{"formula": "Pd2Cu", "sg": "P63/mmc", "xc": "DFT-r2SCAN", "volume per atom [Å³/atom]": 14.0}
{"formula": "C14H12ClN5", "sg": "P-1", "xc": "r2SCAN+rVV10", "volume per atom [Å³/atom]": 10.0}
{"formula": "SnMgLi2S4", "sg": "I-4", "xc": "DFT-r2SCAN", "volume per atom [Å³/atom]": 22.3}
{"formula": "Sc3Mn3Se8", "sg": "R-3m", "xc": "DFT-r2SCAN", "volume per atom [Å³/atom]": 24.0}
{"formula": "Al3Ag2La2", "sg": "C2/m", "xc": "DFT-r2SCAN", "volume per atom [Å³/atom]": 22.7}
{"formula": "La2RbCl6", "sg": "C2/c", "xc": "r2SCAN+rVV10", "volume per atom [Å³/atom]": 31.4}
{"formula": "RuNiLaBaO6", "sg": "I-4", "xc": "r2SCAN+U", "volume per atom [Å³/atom]": 12.6}
{"formula": "Y2Pd3Zn", "sg": "P63/mmc", "xc": "DFT-r2SCAN", "volume per atom [Å³/atom]": 18.6}
{"formula": "Ga2RuY8", "sg": "C2/m", "xc": "DFT-r2SCAN", "volume per atom [Å³/atom]": 26.8}
{"formula": "SrCaSn(PO4)2", "sg": "P21/m", "xc": "DFT-r2SCAN", "volume per atom [Å³/atom]": 14.4}
{"formula": "In2AuBa6", "sg": "P2_1/c", "xc": "DFT-r2SCAN", "volume per atom [Å³/atom]": 49.0}
{"formula": "CuNa2SiS4", "sg": "I-4", "xc": "DFT-r2SCAN", "volume per atom [Å³/atom]": 20.5}
{"formula": "RbNaSnF6", "sg": "P-31c", "xc": "DFT-r2SCAN", "volume per atom [Å³/atom]": 18.8, "measured": "RbNaSnF6 (Pbcn): volume 16.30 Å³/atom (diffraction)"}
{"formula": "Pd4MgSc5", "sg": "P4/mmm", "xc": "DFT-r2SCAN", "volume per atom [Å³/atom]": 19.1}
{"formula": "Ga3RhNi2Hf3", "sg": "P-62m", "xc": "DFT-r2SCAN", "volume per atom [Å³/atom]": 15.7}
{"formula": "Np3HgRb2O12", "sg": "C2/m", "xc": "DFT-r2SCAN", "volume per atom [Å³/atom]": 17.9}
{"formula": "GaNi2Ca", "sg": "R-3m", "xc": "DFT-r2SCAN", "volume per atom [Å³/atom]": 17.8}
{"formula": "Cs2NaTl3Cl6", "sg": "C2/m", "xc": "r2SCAN+rVV10", "volume per atom [Å³/atom]": 33.1}
{"formula": "Sr2AuGe3", "sg": "Fmmm", "xc": "DFT-r2SCAN", "volume per atom [Å³/atom]": 25.0}
{"formula": "Ba3Pd4As4", "sg": "C2/m", "xc": "DFT-r2SCAN", "volume per atom [Å³/atom]": 23.7}
{"formula": "Al2Au3Sr", "sg": "Pnma", "xc": "DFT-r2SCAN", "volume per atom [Å³/atom]": 20.9}
{"formula": "Na2FrBS3", "sg": "Pmmn", "xc": "r2SCAN+rVV10", "volume per atom [Å³/atom]": 24.8}
{"formula": "Rh3WTi4", "sg": "P4/mmm", "xc": "DFT-r2SCAN", "volume per atom [Å³/atom]": 15.0}
{"formula": "AuNb3C", "sg": "Cmcm", "xc": "DFT-r2SCAN", "volume per atom [Å³/atom]": 15.6}